First-principles data

Ta3Rh [Pm-3n, no. 223] by PBEsol → atomic volume 16.7 A^3/atom
Cd3Bi4As2(001) surface [P-1, no. 2] by r2SCAN+rVV10 → work function φ 4.06 eV
PtSe [P4_2/m, no. 84] by r2SCAN+rVV10 → bulk modulus B0 139 GPa
LaMnSi(001) surface [P4/nmm, no. 129] by r²SCAN → work function φ 2.40 eV; vs experiment: LaMnSi (P4/nmm): work function 3.2 eV